First-principles data

monoclinic WAlO<sub>4</sub> (space group C2/m, no. 12), P<sub>O</sub> (site 3 of 3), substituted fraction x = 1/24 by PBE0 -> computed largest spacing between adjacent energy levels near the Fermi level 1.854 eV, computed energy separation between the highest filled and lowest empty states 1.854 eV, cell spin magnetic moment 1 μB, maximum local spin moment 0.464 μB
monoclinic PbCd<sub>5</sub>S<sub>3</sub>Se<sub>3</sub> (space group Cm, no. 8), Se<sub>i</sub><sup>×</sup>, 36 atoms/cell by r2SCAN0 -> computed largest spacing between adjacent energy levels near the Fermi level 2.664 eV, computed energy separation between the highest filled and lowest empty states 2.664 eV
tetradymite-type Sb2SeTe2 (space group R-3m), Al substituting for Sb, 12.5% Al by HSE06 -> computed largest spacing between adjacent energy levels near the Fermi level 0.703 eV, computed energy separation between the highest filled and lowest empty states 0.703 eV; vs expt.: undoped Sb2SeTe2 (R-3m): band gap = 0.34 eV (296 K, optical transmission)
HfGe3O8 (space group P2/m), neutral O vacancy (site 1 of 4), 48-atom cell by B3PW91 -> computed largest spacing between adjacent energy levels near the Fermi level 2.643 eV, computed energy separation between the highest filled and lowest empty states 2.643 eV